{"formula": "NbNi", "sg": "P2₁/m, no. 11", "xc": "PBEsol", "remark": "without LO-TO splitting", "top optical phonon [cm-1]": 256}
{"formula": "GaAl2N3", "sg": "P-3m1", "case": "+1% uniaxial strain along [11-20]", "xc": "HSE06", "calculated smallest direct gap [eV]": 5.503, "experiment": "GaAl2N3 (alloy, P63mc): band gap 4.87 eV (film, optical transmittance and reflectance)"}
{"formula": "Cs₂LaBiSe₄", "sg": "P2/m, no. 10", "xc": "r2SCAN+D4", "remark": "doubtful: it includes the strain energy of another functional's geometry", "energy of formation [eV/atom]": -1.49}
{"formula": "eta-AuSn₄", "sg": "Ccce, no. 68", "case": "-0.8% biaxial strain in the (001) plane", "xc": "PBEsol", "volume [Å³/atom]": 24.7, "experiment": "unstrained AuSn4 (Aea2): volume 24.84 Å³/atom (diffraction)"}
{"formula": "Sn₂GePb₅", "sg": "Cmm2, no. 35", "case": "+1% biaxial strain in the (001) plane", "xc": "HSE03", "density of states within about 0.2 eV of the Fermi level [states/eV per atom]": 0.164, "energy relative to the unstrained cell [meV/atom]": 1.058, "mean in-plane stress, positive in tension [GPa]": 0.460}
{"formula": "SrCa₄O₅", "sg": "C2/m, no. 12", "case": "-0.8% biaxial strain in the (001) plane", "xc": "PBEsol", "volume [Å³/atom]": 14.0}
{"formula": "Ti₄WC₄", "sg": "I4/m, no. 87", "xc": "SCAN", "remark": "doubtful: it includes the strain energy of another functional's geometry", "energy of formation [eV/atom]": -0.82}
{"formula": "TaTi₂Ru", "sg": "P4/mmm, no. 123", "xc": "rev-vdW-DF2", "volume [Å³/atom]": 15.9}
{"formula": "Y₂Se₃", "sg": "P3̄m1, no. 164", "xc": "HSE06", "calculated smallest direct gap [eV]": 2.318}
{"formula": "SnCl₃", "sg": "C2/m, no. 12", "xc": "PBEsol+D3", "volume [Å³/atom]": 29.3}
{"formula": "YAgGe", "sg": "P6₃mc, no. 186", "xc": "LDA", "volume [Å³/atom]": 19.7}
{"formula": "AlBAsSb", "sg": "Pmm2, no. 25", "case": "+4.5% uniaxial strain along [001]", "xc": "PET-OMat-S (machine-learned potential)", "energy relative to the unstrained cell [meV/atom]": 12.19, "uniaxial stress, positive in tension [GPa]": 4.072}
{"formula": "Sr₄Pd₄Sb₃As", "sg": "Imm2, no. 44", "xc": "PET-OMAD-S (machine-learned potential)", "transverse speed of sound in a polycrystal [km/s]": 1.770, "elastic Debye temperature [K]": 200.5}
{"formula": "AuSbO₂", "sg": "P2₁/m, no. 11", "xc": "MACE-MPA-0 (machine-learned potential)", "elastic Debye temperature [K]": 146.7}
{"formula": "HfTaAg", "sg": "P4/nmm, no. 129", "xc": "r2SCAN", "density of states within about 0.2 eV of the Fermi level [states/eV per atom]": 0.785}
{"formula": "SnGe₃", "sg": "R3m, no. 160", "case": "-0.5% biaxial strain in the (0001) plane", "xc": "r2SCAN", "volume [Å³/atom]": 25.7}